Simulation summary

Compound, Space group, System, Theory, Remark, Volume [Å³/atom], experimental value
cation-ordered rock-salt NbLi3O4, -, -, PBEsol, -, 9.2, "volume 9.30 Å³/atom (295 K, diffraction)"
SnCdPb3Te5, #160, "R3m site ordering, fraction of unlike pairs = 29%", PET-MAD-S 1.6 (machine-learned potential), -, 33.1, -
TaYGe, #129, -, HSE06, -, 21.1, -
Ni2CoRu, #44, -1.5% [001] uniaxial strain, PET-OMat-S (machine-learned potential), -, 11.6, -
V2Zr, #191, -, SevenNet-l3i5 (machine-learned potential), doubtful: it relaxed to a cell whose proportions differ from the given one's by over 8%, 17.4, V2Zr (Fd-3m): volume 17.09 Å³/atom (diffraction)
Ta3Nb3W4Mo4, Amm2, Amm2 order with 50% unlike pairs, r²SCAN, -, 16.6, -
SnPb3Se4, #166, -, PBEsol, -, 27.9, -
CsGeSbCl6, #149, -, HSE06, -, 36.3, -